DFT results

With PBEsol, we obtain for orthorhombic SrCu₂O₃ in Pmmn, orthorhombic (-1% uniaxial strain along [001]) a lowest zone-center optical phonon frequency (negative if imaginary) of 33.01 1/cm.
Calculations on tetragonal SiS₂ in I4̄2d, tetragonal (+0.8% biaxial strain in the (001) plane) with LDA yield a strain energy per atom of 0.161 meV atom⁻¹ and an average in-plane stress (tensile positive) of 0.151 GPa.
With HSE06, we obtain for CsVS2 in C2/c a net spin moment of 0.0 μB per atom.
Calculations on tetragonal ordered AuBr₀.₅I₀.₅ in P4̄2₁m, tetragonal (+0.5% uniaxial strain along [110]) with r²SCAN+D3(BJ) yield a cell length a of 4.252 angstrom, a lattice constant c of 13.23 angstrom, a density of 8.343 g/cc, a mean nearest-neighbor separation of 2.518 angstrom, a minimum first-shell distance around I of 2.611 angstrom and a longest I bond length in the first coordination shell of 2.611 angstrom.
Calculations on tetragonal ordered Mg₀.₅Zn₀.₅BeS₂ in P4̄2m, tetragonal (+2% biaxial strain in the (001) plane) with SOGGA yield a strain energy per atom of 4.200 meV atom⁻¹ and an average in-plane stress (tensile positive) of 1.979 GPa.
Calculations on rhombohedral ordered Hg₀.₂₅Cd₀.₇₅S₀.₅Se₀.₅ in R3m, rhombohedral with r2SCAN yield a reciprocal of the direction-averaged inverse hole effective mass of 0.189 m_e.
Calculations on triclinic Mg₂Zn₄Se₃S₂Te in P1, triclinic with r2SCAN yield a static relative permittivity of 9.
Calculations on cubic MgZnSi in F4̄3m, cubic (on the lattice of MgZnGa) with PET-OMAD-S (machine-learned potential) (remark: without LO-TO splitting) yield a highest phonon wavenumber at q = 0 (without LO–TO splitting) of 221 1/cm.
With r2SCAN, we obtain for rhombohedral Ti₃N₂ in R3̄m, rhombohedral (on the lattice of Hf3N2) a lowest zone-center optical phonon frequency (negative if imaginary) of 115.1 1/cm.
Calculations on tetragonal GeSi₂ in I4₁/amd, tetragonal with SOGGA11 yield a volume of 21 Å³/atom.
With AM05, we obtain for tetragonal Cu₂ZnTiS₄ in I4̄2m, tetragonal a G_H of 19.12 GPa, a Hill-averaged Young's modulus of 53.14 GPa, a C11 of 100.6 GPa, a C12 of 74.14 GPa and a C13 of 68.93 GPa.
With LAK, we obtain for tetragonal Mn₂FeOsSi₈ in I4/mmm, tetragonal (remark: doubtful: it includes the strain energy of another functional's geometry) an E_f of 0.0 eV per atom.
When unstrained GeO2 (rutile, P42/mnm) is measured, the band gap is 4.68 eV (10 K, optical absorption). With SOGGA, we obtain for rutile GeO₂ (+1.8% shear strain between [001] and [100]) a computed energy gap of 1.6 eV.
With r2SCAN, we obtain for tetragonal IrCuGa₄ in P4/mmm, tetragonal a density of 8.986 g/cc, a mean nearest-neighbor separation of 2.512 angstrom, a cell length a of 4.137 angstrom, a lattice constant c of 5.772 angstrom and an average distance from the Ga site to its 4 nearest neighbors of 2.522 angstrom.
Calculations on monoclinic ordered CsK₀.₅Rb₀.₅AuP in Pm, monoclinic with r2SCAN yield a conduction-band effective mass of 0.40 m_e.
With PBEsol, we obtain for rhombohedral KLaS₂ in R3̄m, rhombohedral (+3% uniaxial strain along [1-100], other dimensions held) (remark: without LO-TO splitting) a highest phonon wavenumber at q = 0 (without LO–TO splitting) of 231 1/cm.
With SevenNet-l3i5 (machine-learned potential), we obtain for trigonal Li₃LaSb₂ in P3̄m1, trigonal (remark: without LO-TO splitting) a highest phonon wavenumber at q = 0 (without LO–TO splitting) of 341 1/cm.
Measurements on unstrained Bi3S3O2 (I4/mmm) find a volume of 20.31 Å³/atom (diffraction). Calculations on tetragonal Bi₃S₃O₂ in I4/mmm, tetragonal (+0.8% biaxial strain in the (001) plane) with rVV10 yield a volume of 22 Å³/atom.
With r2SCAN, we obtain for rhombohedral ordered CdSnS₁.₅Se₀.₅ in R3m, rhombohedral a bulk elastic modulus of 67 GPa.
Calculations on InGaY2N4 in R3m (+1.2% uniaxial strain along [11-20]) with r2SCAN yield a volume of 16 Å³/atom.
With HSE06, we obtain for Ni2AuCu in P4/mmm a computed energy gap of 0.0 eV.
With r2SCAN, we obtain for orthorhombic FrPtH₂ in Cmcm, orthorhombic a volume of 23 Å³/atom.
Calculations on orthorhombic ordered Ba₀.₅Sr₀.₅O₂ in Pmmn, orthorhombic (2 + 2 superlattice) with mBEEF yield a reciprocal of the direction-averaged inverse hole effective mass of 1.240 m_e.
With PBEsol, we obtain for monoclinic ordered KYSe₁.₅S₀.₅ in Cm, monoclinic (remark: doubtful: it relaxed to a cell whose proportions differ from the given one's by over 8%) an average high-frequency dielectric constant of 5.435 and a polarization-averaged long-wavelength refractive index of 2.331.
With PBEsol, we obtain for trigonal ordered K₀.₅Na₀.₅CuSe in P3̄m1, trigonal (-3% biaxial strain in the (0001) plane) a computed E_g^dir of 0.150 eV.
With HSE06, we obtain for tetragonal SnSSe in I4₁md, tetragonal (+1% uniaxial strain along [110]) a computed E_g^dir of 1.485 eV.
With SevenNet-l3i5 (machine-learned potential), we obtain for tetragonal GeSe₂ in I4/mcm, tetragonal (remark: without LO-TO splitting) a highest phonon wavenumber at q = 0 (without LO–TO splitting) of 263 1/cm.
Calculations on tetragonal Y₂ScCu in P4mm, tetragonal with HSEsol yield a volume of 25 Å³/atom.
Calculations on Rb3SbTe3 in R3m with B3PW91 yield a computed energy gap of 2.2 eV.
With PET-MAD-S 1.6 (machine-learned potential), we obtain for Pb3ZnS3Te in R3m an E_f of -0.6 eV per atom.
Calculations on Sc3Pt2 in P-3m1 with AM05 yield a lowest zone-center optical phonon frequency (negative if imaginary) of 96.44 1/cm.
With HSE06, we obtain for tetragonal TaMo₇ in I4/mmm, tetragonal (remark: doubtful: the k-mesh, or the interpolation on it, may be too coarse) a density of states N(E) averaged over approximately E_F ± 0.2 eV of 0.463 states/eV per atom.